DFT results

Experiment gives Ba2GdInSe5 (Cmc21) a volume of 29.57 Å³/atom (153 K, diffraction).
Task: estimate the vdW-DF3-opt2 result for Ba2GdInSe5 (space group Cmc21, No. 36).
Answer: volume 30 Å3/atom

Experiment gives Cs2SO4 (Pnma) a volume of 20.13 Å³/atom (diffraction).
Task: estimate the vdW-DF-cx result for orthorhombic cesium sulphate.
Answer: volume 20 Å3/atom